According to SevenNet-0 (machine-learned potential), Cs12O2Br5Cl3 (space group R32) has a shear modulus (Hill average) of 4.75 GPa, a Young's modulus (Hill average) of 12.34 GPa, a highest zone-centre vibration of the computed cell of 177.0 cm⁻¹, an energy of mixing from Cs6OCl4 and Cs6OBr4 in the R-3c structure of 5.557 meV/atom, a Poisson's ratio (Hill average) of 0.298 and a longitudinal speed of sound in a polycrystal of 2.126 km/s.

According to PBEsol, neutral Va_V in VNbC (space group P3m1) (27-atom supercell) has a mean outward shift of the defect site's first shell of neighbours of 0.059 Å and a largest shift of a host atom of 0.071 Å.

As measured, HgS (F-43m) has a volume of 25.05 Å³/atom (diffraction). According to PBEsol, metacinnabar (mercury sulfide) has a volume of 25.5 Å³/atom.

In experiments on bulk ZrO2 (tetragonal, P42/nmc), the band gap is 5.8 eV. According to PBEsol, the (100) face of tetragonal zirconia (3.6 Å thick) has a theoretical band gap of 3.50 eV.

At the TPSS level, neutral H_i in graphite (carbon) (space group P6_3/mmc) (48-atom supercell) (remark: doubtful: the moment doesn't fit the electron count, so bands are partly filled on this k-mesh) shows a theoretical gap between filled and empty levels of 0.000 eV.

At the PBE+D3(BJ) level, In4Ga2Se5S (space group Cm) shows a mean electron mass of 0.09 m_e.

At the HSE06@PBE level, Al3GaIn2Sb6 (space group Cm) shows a theoretical band gap of 1.00 eV.

According to LDA, N_O (next to 1 Al and 2 Nb) in aluminum niobate (space group Cmmm) (site fraction 1/16) has a lattice constant a of 6.360 Å, a lattice constant b of 6.467 Å, a lattice constant c of 2.962 Å, a mean distance from the doped site to its 3 nearest neighbours of 1.963 Å and a change in volume per atom of 0.649 %.

According to PBE+U, neutral H_i in nickel oxide (space group R-3m) (28-atom supercell) has a net spin moment of the cell of 0.997 μB and a largest spin moment on one atom of 1.662 μB.

According to PET-OMAD-S (machine-learned potential), Li_Zn in ordered Mg0.6Zn0.4O (space group C2/m) (site fraction 1/6) has a substitution energy of -1.10 eV.

At the PBE level, ordered InAs0.5Sb0.5 (space group P3m1) shows a lattice constant a of 4.522 Å and a lattice constant c of 7.441 Å.

At the PBE+D3 level, Cd_Ga (next to 1 Ga and 3 S) in ordered GaSe0.5S0.5 (space group R3m) (12.5% Cd doping) shows a theoretical widest gap near the Fermi level of 0.558 eV and a theoretical gap between filled and empty levels of 0.000 eV.

According to PBE, FePtNi (space group P3m1) has a lattice constant a of 2.673 Å, a lattice constant c of 6.362 Å, a density of 13.06 g/cm³, a mean distance to the nearest neighbour of 2.547 Å and a shortest distance between two atoms of 2.483 Å.

At the PBE level, the (110) face of AlInPt (space group F-43m) (4.4 Å thick) shows a surface energy of 0.86 J/m2.

According to PBEsol, the (11-20) face of ordered Na0.5Li2.5P (space group P3m1) (4.3 Å thick) has a surface energy of 0.54 J/m2.

At the MS2 level, diamond-cubic germanium shows a theoretical band gap of 0.43 eV.

At the PBE level, N_O in HCdOCl (space group P6_3mc) (site fraction 1/8) shows a net spin moment of the cell of 1 μB and a largest spin moment on one atom of 0.565 μB.

According to PBE, the (010) face of orthorhombic copper germanium selenide (11.9 Å thick) has a surface energy of 0.23 J/m2.

According to PBE, the (100) face of NiRuSi4 (space group C2/m) (18.8 Å thick) has a surface energy of 1.18 J/m2.

At the PBEsol level, the (001) face of SnHfO4 (space group P2_1/c) (5.4 Å thick) (remark: doubtful: it includes the strain energy of another functional's geometry) shows a surface energy of 1.41 J/m2.

At the PBE level, ordered Zr0.5Ti0.5Ge (space group P-6m2) shows a lattice constant a of 3.962 Å, a lattice constant c of 5.610 Å, a density of 6.193 g/cm³, a mean distance to the nearest neighbour of 2.652 Å and a shortest distance between two atoms of 2.620 Å.

According to r2SCAN, neutral v_Zn (site 3 of 5) in Zn5CdO6 (space group P3m1) (48-atom supercell) (remark: doubtful: the moment doesn't fit the electron count, so bands are partly filled on this k-mesh) has a net spin moment of the cell of 1.75 μB and a largest spin moment on one atom of 0.343 μB.

In experiments on SiO2 (amorphous), the mean surface energy is 0.26 J/m² (siloxane (Si-O-Si) surface). According to BKS (force field), the (100) face of silica (space group Pna2_1) (10.2 Å thick) (remark: doubtful) has a surface energy of 2.45 J/m2.

At the vdW-DF-C09 level, Sn3CaSe4 (space group Pm-3m) shows a bulk modulus of 55 GPa.

At the PBEsol level, Ge_In in a sheet of indium monosulfide (5.56% Ge doping) (remark: doubtful) shows a work function of 4.58 eV.

At the RPBE level, the (11-20) face of ordered Sn0.5Ge0.25Si0.25 (space group R3m) (8.6-Å-thick slab passivated with hydrogen) shows an ionization energy of 4.60 eV.

According to PBEsol, the (110) face of tetrataenite (FeNi) (7.1 Å thick) has a net moment of 1.73 μB/atom.

According to r2SCAN, LiBGeO4 (space group I-4) has a theoretical smallest direct gap of 5.846 eV.

In experiments on Pb3Y (Pm-3m), the volume is 27.89 Å³/atom (diffraction). According to r2SCAN, Pb3Y (space group Pm-3m) has a volume of 28.7 Å³/atom.

At the PBE level, a neutral O vacancy (site 6 of 6) in Mg2CdZn3O6 (space group Cm) (24-atom cell) shows a mean outward shift of the defect site's first shell of neighbours of -0.045 Å and a largest shift of a host atom of 0.141 Å.

At the PBEsol level, the (110) surface of VN (space group F-43m) (7.7 Å film) (remark: doubtful: it includes the strain energy of another functional's geometry) shows a surface energy of 1.75 J/m2.

According to PBEsol, the (001) face of Co2MoB4 (space group Immm) (12.4 Å thick) has a work function of 5.13 eV.